Simulation summary

Formula  Symmetry  System  measured  Theory  Result
Cu₂In  Cmcm  -  -  PET-MAD-S 1.6 (machine-learned potential)  volume 14.9 Å³/atom
Al4SnSb  P4/mmm  -  -  HSE06 hybrid DFT  lowest optical phonon at the zone centre (negative if imaginary) -35.85 cm⁻¹
V₂CGe  P6₃/mmc  at p = 9 GPa  -  WC  volume 11.2 Å³/atom
LiBa₂TiO₆  Fm3̄m  using the LiBa₂RuO₆ cell parameters  -  HSE06 hybrid DFT  computed band gap 0.00 eV
ordered Mg₀.₅Hg₀.₅S  I4₁/amd  -  -  DFT-LDA  density of states within about 0.2 eV of the Fermi level 0.133 states/eV per atom
lonsdaleite-type Sn  -  -1% biaxial strain parallel to (0001)  unstrained Sn (I41/amd): volume = 27.06 Å³/atom (298 K, diffraction)  DFT (PBEsol)  volume 34.2 Å³/atom
A15 Mo3Ge  Pm-3n  -  -  HSE06 hybrid DFT  volume 14.8 Å³/atom
Ga₅PAsSb₃  R3m  -1.6% biaxial strain parallel to (101̄0)  -  PET-OMAD-S (machine-learned potential)  volume 25.0 Å³/atom